When Co2 Ni1 Ti1 (P4/mmm) (-0.8% biaxial strain in the (100) plane) is calculated with PBEsol, the net magnetic moment μ is 0.40 μB per atom. We ran PET-OMat-S (machine-learned potential) on Bi1 Co4 In1 (P6̄m2) (at 6 GPa) and found that its cell volume per atom is 14.0 Å3/atom. When alpha-germanium telluride (R3m) is calculated with r2SCAN (remark: without LO-TO splitting), the ω_max(Γ) is 156 1/cm. In the lab, it shows a highest zone-centre phonon of 123 cm⁻¹ (rhombohedral, A1 mode, Raman). We ran optB88-vdW on ordered Hf₀.₅Ti₀.₅O₂ (Pmmn) and found that its cell volume per atom is 10.6 Å3/atom. We ran PBEsol on Ge1 N3 O2 Y3 (Fmm2) (+0.75% biaxial strain in the (001) plane) (remark: doubtful) and found that its me* is 0.66 m₀. When PdB3P3 (Amm2) is calculated with PET-OMAD-S (machine-learned potential), the lowest zone-center optical phonon frequency (negative if imaginary) is -38.74 1/cm. When ordered Ga₀.₅Al₀.₅As (P3m1) is calculated with PBE0@PBE, the computed smallest direct gap is 2.075 eV. We ran PBEsol on ordered SnS₀.₂₅Se₀.₅Te₀.₂₅ (Pmmm) and found that its formation energy per atom is -0.39 eV/atom. When PbSi3C2Ge2 (P3m1) is calculated with PBE, the formation energy per atom is 0.17 eV/atom. We ran PET-OMat-S (machine-learned potential) on C3 Hf2 Ti1 (P2/m) (-3.6% biaxial strain in the (001) plane) and found that its strain energy per atom is 50.82 meV atom⁻¹ and its half-trace of the in-plane stress tensor (compression negative) is -20.59 GPa. We ran MACE-MPA-0 (machine-learned potential) on Co2 Ir1 Ni1 Si4 (Pm) (remark: doubtful: it relaxed to a cell whose proportions differ from the given one's by over 8%) and found that its incompressibility is 180 GPa. We ran PBEsol on Al1 Cd4 Sr5 (P4/mmm) and found that its single-crystal elastic constant C33 is 47.18 GPa and its single-crystal elastic constant C44 is 27.29 GPa. When CoNiAu2Sn4 (P2/m) is calculated with PBEsol, the electronic DOS in a window of about ±0.2 eV centered on the Fermi energy is 0.482 states/eV per atom. When Ca1 Cd1 O6 Si2 (C2/c) (on the lattice of CaZnSi2O6) is calculated with PBEsol (remark: without LO-TO splitting), the ω_max(Γ) is 1096 1/cm. We ran r2SCAN on Cu2FeSnSe4 (I-42m) and found that its net magnetic moment μ is 0.00 μB per atom. We ran mBJ on Cr1 Na1 Se2 (R3̄m) (+1% biaxial strain in the (0001) plane) and found that its net magnetic moment μ is 0.75 μB per atom. Measurements on unstrained Cr1 Na1 Se2 (R-3m) find a saturation moment per atom of 0.75 μB (single crystal, in a saturating field, 2 K, SQUID magnetometry).